First-principles data

Calculations on CuAl2-type Ta2Ni (I4/mcm) with PBEsol yield a volume per atom of 15 Å3/atom. In the lab, Ta2Ni (I4/mcm) shows a volume of 15.69 Å³/atom (diffraction).
Calculations on MgCd3S2Se2 (R3m) with HSE06 yield a volume per atom of 27 Å3/atom.
With SCAN+rVV10, we obtain for Ca2AlTaO6 (Fm-3m) a volume per atom of 11 Å3/atom.
With r2SCAN, we obtain for PdTe5 (P2/m) a volume per atom of 30 Å3/atom.